Computed values

[DFT-r2SCAN] Sc4GeAs3 [Cmmm]: net moment = 0.00 μB per atom
[a fit to the RPA's screening (on r2SCAN's bands)] CuZn2AlTe4 [I-4]: inverse range of the screening = 1.18 Å⁻¹
[DFT-HSE06] BaZrPo3 [Pnma]: computed least direct gap = 0.31 eV
[r2SCAN+rVV10] Mg2SnSe4 [Cmmm]: net moment = 0.00 μB per atom
[Boltzmann equation in r2SCAN+U] MgCo2O4 [Fd-3m], temperature: 300: mean lattice thermal conductivity in r2SCAN+U at 300 K = 68.6 W/(m K), lattice thermal conductivity in its worst direction at 300 K by the Boltzmann equation in r2SCAN+U = 68.57 W/(m K), ratio of the best direction's lattice thermal conductivity to the worst's at 300 K by the Boltzmann equation in r2SCAN+U = 1.00, mean width of the phonons, as a share of their frequency, at 300 K by the Boltzmann equation in r2SCAN+U = 0.40 %, share of the lattice thermal conductivity that is tunnelling between modes at 300 K by the Boltzmann equation in r2SCAN+U = 2.00 %
[r2SCAN+rVV10] BiCuO2 [P2_1/m]: lattice thermal conductivity in its best direction at 300 K by the Boltzmann equation in r2SCAN = 6.86 W/(m K)
[vdW-DF-cx] Mo3N2 [Fddd]: energy of formation = -0.48 eV per atom
[DFT-r2SCAN] CaCuO3 [Pnma]: shear modulus = 54 GPa, Young's modulus = 145 GPa
[HSE06 with spin-orbit coupling] NiSnSe [P2_13]: narrowing of HSE06's band gap by spin-orbit coupling = 0.00 eV
[DFT-HSE06] GaAl3O6 [R3]: computed least direct gap = 6.96 eV, computed band gap with spin-orbit coupling = 6.88 eV, density = 4.68 g/cm³, energy above competing phases = 13 meV/atom [experiment: GaAl3O6 (alloy, R-3c): band gap 7.88 eV (film, XPS energy-loss onset)]
[DD-r2SCANH with spin-orbit coupling] tetragonal ZnF2: computed band gap = 9.41 eV [experiment: band gap 7.0 eV]
[perturbation theory (r2SCAN)] TlBiSe2 [R-3m], temperature: 600, bands: hse06, carriers: electrons, doping: 19: electronic permittivity, as AMSET was given it = 16.6
[DFT-r2SCAN] YIrGe [Pnma]: density = 10.49 g/cm³, energy above competing phases = -34 meV/atom, cohesive energy = 6.06 eV/atom, states at Fermi level = 0.32 per eV per atom
[r2SCAN+rVV10] Ta9As [Cmcm], (001) surface: surface energy = 2.27 J/m²
[DFT-r2SCAN] LiAu2Sn2 [Pmmn]: energy of formation = -0.31 eV per atom
[DFT-r2SCAN] Ag3Au3In [Imm2]: density = 13.52 g/cm³, states at Fermi level = 0.26 per eV per atom